Simulation summary

1. La2Ir4GeSi3 in P-4m2, #115: r2SCAN mean atomic volume 17.9 Å3/atom
2. Ti3Mo2 in R-3m, #166: EAM (force field) mean atomic volume 16.8 Å3/atom
3. ZrTaCSn in P-3m1: PBEsol mean atomic volume 16.4 Å3/atom
4. ordered PbS0.2Te0.8 in R-3m, #166, +2.25% (11-20) biaxial strain: PBEsol mean atomic volume 32.6 Å3/atom
5. MoTlOCl4 in C2, #5, ε_[001] = +3%, uniaxial: rev-vdW-DF2 mean atomic volume 23.9 Å3/atom
6. Ni2Ge in P-62m: PBEsol mean atomic volume 11.5 Å3/atom
7. D019 Ti3Sn: HSE06 mean atomic volume 17.6 Å3/atom
8. HgZn5 in P-62m, #189: r2SCAN mean atomic volume 15.9 Å3/atom
9. InAl5As3Sb3 in P3m1, #156: HSE06 mean atomic volume 27.0 Å3/atom
10. SbGaO2Se in P4mm: MACE-MPA-0 (machine-learned potential) mean atomic volume 17.0 Å3/atom
11. KAgGe2H6 in Pm: PBEsol mean atomic volume 17.1 Å3/atom
12. stannite Cu2ZnGeTe4: r2SCAN mean atomic volume 27.2 Å3/atom
13. Ti4AlN3 in P63/mmc, #194: optPBE-vdW mean atomic volume 11.5 Å3/atom [measured: volume 11.33 Å³/atom (diffraction)]
14. Cu2ZnZrSe4 in Aem2, #39: PBEsol mean atomic volume 22.5 Å3/atom
15. MnAu5Al in P4/mmm: HSE12 mean atomic volume 17.9 Å3/atom
16. BaPd2Cd in Pmmn, #59: PBEsol mean atomic volume 24.6 Å3/atom
17. CsSnBr3 in P4/mbm, #127: PBEsol+D3 mean atomic volume 37.4 Å3/atom
18. Mg2HgZnS4 in R3m, R3m order with 10% unlike pairs: PBEsol mean atomic volume 22.4 Å3/atom
19. Fe7Ni in Cmmm, #65: PET-OMat-S (machine-learned potential) mean atomic volume 11.4 Å3/atom
20. ZrHf2S in Cmcm, #63: vdW-DF-cx mean atomic volume 18.7 Å3/atom
21. CaPt2As in I-42d: PET-MAD-S 1.6 (machine-learned potential) mean atomic volume 25.7 Å3/atom
22. HfNbC2 in P4/mmm: MACE-MPA-0 (machine-learned potential) mean atomic volume 12.0 Å3/atom
23. AgSbS2 in Pnma, #62: HSE06+D3 mean atomic volume 23.3 Å3/atom [measured: AgSbS2 (C2/c): volume 23.17 Å³/atom (diffraction)]
24. CdZnGe2As4 in I-4, +1.6% uniaxial strain along [001]: PBEsol mean atomic volume 23.9 Å3/atom
25. Rh7Au in Fm-3m, #225: HSE06 mean atomic volume 14.0 Å3/atom
26. Ni2CuSn in F-43m, #216: PET-OMat-S (machine-learned potential) mean atomic volume 13.4 Å3/atom [measured: Ni2CuSn (Fm-3m): volume 13.05 Å³/atom (diffraction)]
27. C7H8N4S in P21, #4, external pressure of 2 GPa: rVV10 mean atomic volume 8.7 Å3/atom [measured: C7H8N4S (P21) at ambient pressure: volume 10.49 Å³/atom (296 K, diffraction)]
28. CoNiGe2Si2 in R3m, #160, +3% (0001) biaxial strain: PET-OMat-S (machine-learned potential) mean atomic volume 14.5 Å3/atom
29. MnGa4 in Im-3m, #229: SevenNet-l3i5 (machine-learned potential) (remark: not the ground state) mean atomic volume 17.6 Å3/atom
30. C7H8S in P21, #4: rVV10 mean atomic volume 10.2 Å3/atom
31. D022 VPt3 in I4/mmm, +0.75% biaxial strain in the (100) plane: MACE-MPA-0 (machine-learned potential) mean atomic volume 15.1 Å3/atom [measured: unstrained VPt3 (I4/mmm): volume 14.36 Å³/atom (diffraction)]
32. anti-CdCl2-type Cs2O in R-3m, #166: r2SCAN mean atomic volume 34.3 Å3/atom [measured: volume 33.10 Å³/atom (diffraction)]